We ran DFT (LDA) on Sc3InN4 (space group Cmmm) (+1.2% biaxial strain in the (001) plane) and found that its V/N is 12 Å³ per atom.

We ran SevenNet-l3i5+D3(BJ) (machine-learned potential) on CuAlF$_4$ (copper aluminum fluoride) (space group #65) (P = 2 GPa) and found that its V/N is 11 Å³ per atom.

When RbGaCuN2 (space group P-4m2) (+3% uniaxial strain along [001]) is calculated with PET-OMat-S (machine-learned potential), the V/N is 18 Å³ per atom.

We ran DFT-PBE on GeSi$_2$C$_3$ (space group #186) ((11-20) biaxial strain, ε = -0.8%) and found that its V/N is 11 Å³ per atom.

We ran CHGNet 0.3.0 (machine-learned potential) on TaNb$_2$VO$_{10}$ (tantalum niobium vanadium oxide) (space group #6) (uniaxial [100] strain of -1.5%) and found that its V/N is 14 Å³ per atom.

When Au$_3$Ag$_2$Sn intermetallic (space group #12) ((001) biaxial strain, ε = +2.4%) is calculated with DFT-PBEsol, the V/N is 18 Å³ per atom.

We ran PBE+D3(BJ) on TiSnTe4 (space group P2/m) (-2% uniaxial strain along [010]) and found that its V/N is 28 Å³ per atom.

We ran DFT-PBE on Ru8SiGe3 (space group P-6m2) and found that its V/N is 14 Å³ per atom.

We ran PET-OMat-S (machine-learned potential) on TaNbC2 (space group R-3m) (+3% uniaxial strain along [11-20]) and found that its V/N is 11 Å³ per atom.

When Y$_2$InAl$_2$N$_5$ (yttrium indium aluminum nitride) (space group #160) is calculated with MACE-MPA-0+D3(BJ) (machine-learned potential), the V/N is 12 Å³ per atom.

When V$_2$TaNbO$_8$ (vanadium tantalum niobium oxide) (space group #12) (uniaxial [100] strain of +1.5%) is calculated with MACE-MPA-0 (machine-learned potential), the V/N is 12 Å³ per atom.

When ScIn2AlN4 (space group Pmm2) is calculated with DFT-PBE, the V/N is 12 Å³ per atom.

We ran MACE-MPA-0 (machine-learned potential) on Al4HfNbC5 (space group R3m) and found that its V/N is 12 Å³ per atom.

When Ba2ScTaO6 (space group P4/mmm) (+1.5% uniaxial strain along [100]) is calculated with DFT-PBEsol, the V/N is 14 Å³ per atom.

We ran SevenNet-l3i5 (machine-learned potential) on rock-salt LaSb and found that its V/N is 35 Å³ per atom. As measured, LaSb (Fm-3m) has a volume of 34.17 Å³/atom (diffraction).

We ran DFT-PBE on SnGe$_8$Si (space group #8) and found that its V/N is 25 Å³ per atom.